r²SCAN predicts that SrCa2H6 [#62] has a calculated density of 2.51 g/cm^3, an E_hull (compound itself excluded from the hull) of 10 meV/atom and an atomization energy per atom of 2.88 eV/atom. r2SCAN+U predicts that Mg2In2O5 [#1] (NM calculation) has a calculated density of 5.81 g/cm^3. r²SCAN predicts that YMo4N5 [#123] has an enthalpy of formation of -0.84 eV/atom. r2SCAN+rVV10 predicts that NaInS2 [#122] has a volume of 25.7 A^3/atom. Experimentally, NaInS2 (R-3m) has a volume of 20.76 Å³/atom (diffraction). a learned potential, quasi-harmonic to first order, on a structure that the potential relaxed and DFT didn't gives Ag3CuTeS [P21] an orientationally averaged coefficient of linear thermal expansion α at 300 K from a machine-learned interatomic potential of 25.6 ppm/K, an average Grüneisen parameter at 300 K from a machine-learning potential of 1.81 and a constant-volume temperature derivative of pressure at 300 K from a machine-learned force field of 3.69 MPa/K. r²SCAN predicts that Zr2TiN4 [#62] has a volume of 10.9 A^3/atom. r2SCAN+rVV10 predicts that a (331) slab of cubic barium dichloride [#225] has a specific surface energy of 0.36 J m⁻². r²SCAN predicts that RuOs2O6 [#58] has a volume of 10.6 A^3/atom. r2SCAN+rVV10 predicts that MgZn2Ga2P4 [#8] (NM calculation) has an enthalpy of formation of -0.44 eV/atom. r²SCAN gives Co3Se4 [Cmce] a volume of 16.5 A^3/atom. Experiment gives Co3Se4 (C2/m) a volume of 16.40 Å³/atom (diffraction). r2SCAN+U gives BaCoO2 [#122] a largest atomic magnetic moment of 2.45 Bohr magnetons, a net magnetization of 0.00 T and a min(E_non-FM) − E_FM of -21 meV per magnetic atom. r²SCAN gives LaTiVO6 [P-1] a calculated density of 4.56 g/cm^3, an E_hull (compound itself excluded from the hull) of 48 meV/atom and an atomization energy per atom of 6.62 eV/atom. HSE06 predicts that CdZn3Si4As8 [#1] has a computed E_g (direct) of 1.79 eV, a calculated density of 4.76 g/cm^3 and an E_hull (compound itself excluded from the hull) of 12 meV/atom. r2SCAN+rVV10 predicts that LaCr3As3 [#11] has a largest atomic magnetic moment of 2.91 Bohr magnetons, a net magnetization of 0.00 T, a magnitude of the spin polarisation of the Fermi-level density of states of 0.00 % and a min(E_non-FM) − E_FM of -286 meV per magnetic atom. r²SCAN predicts that GdIn3O6 [#14] has a volume of 13.2 A^3/atom. r2SCAN+rVV10 predicts that Co2FeRuS5 [#82] (remark: the magnetic order is undecided) has a net magnetic moment μ of 0.07 μB/atom. r²SCAN predicts that TiB2C2 [#58] has a volume of 7.7 A^3/atom. r2SCAN+rVV10 gives CdMoTe2 [#8] a volume of 31.9 A^3/atom. r²SCAN predicts that BiVO4 (bismuth vanadium tetraoxide) [#40] has a calculated density of 5.02 g/cm^3, an E_hull (compound itself excluded from the hull) of 152 meV/atom and an atomization energy per atom of 5.02 eV/atom. In experiments on BiVO4 (pucherite, Pbcn), the density is 6.57 g/cm³. rev-vdW-DF2 gives HgC4F6 [#2] a volume of 14.6 A^3/atom. Experiment gives HgC4F6 (P-1) a volume of 13.73 Å³/atom (110 K, diffraction). r²SCAN predicts that Ca5CAs2 [C2/m] (remark: the magnetic order is undecided) has a net magnetic moment μ of 0.01 μB/atom. r²SCAN gives CuFeO(AsO4) [#15] an enthalpy of formation of -1.26 eV/atom. r²SCAN predicts that BaLa5Ga3 [P63/mcm] has a net magnetic moment μ of 0.00 μB/atom. r²SCAN gives V8WGe [#38] a largest atomic magnetic moment of 0.95 Bohr magnetons, a net magnetization of 0.00 T and a magnitude of the spin polarisation of the Fermi-level density of states of 0.00 %. r²SCAN predicts that Sr3Y2P4 [#71] has a volume of 29.9 A^3/atom. r²SCAN gives Ta2VNi6Ga3 [#71] a volume of 12.6 A^3/atom. r²SCAN predicts that Ba2HfNbTe6 [#2] has a volume of 34.9 A^3/atom. AFQMC on cohesion (against r2SCAN) predicts that Cs4PH2I3 [#42] has an auxiliary-field quantum Monte Carlo correction to the cohesive energy of 0.11 eV/atom. r2SCAN+rVV10 predicts that Cs4Er2InGaBr12 [P-1] has a calculated density of 4.42 g/cm^3 and an E_hull (compound itself excluded from the hull) of 42 meV/atom. r²SCAN gives BaCu3 [#147] (NM calculation) an enthalpy of formation of 0.06 eV/atom. r²SCAN predicts that CoPd3Ge4 [Pm] has a calculated density of 9.04 g/cm^3, an atomization energy per atom of 4.39 eV/atom and a total density of states (TDOS) at E_F of 0.278 per eV per atom. HSE06 predicts that La2TcO5 [#14] has a computed E_g (direct) of 3.14 eV, a calculated density of 7.16 g/cm^3 and an E_hull (compound itself excluded from the hull) of -5 meV/atom.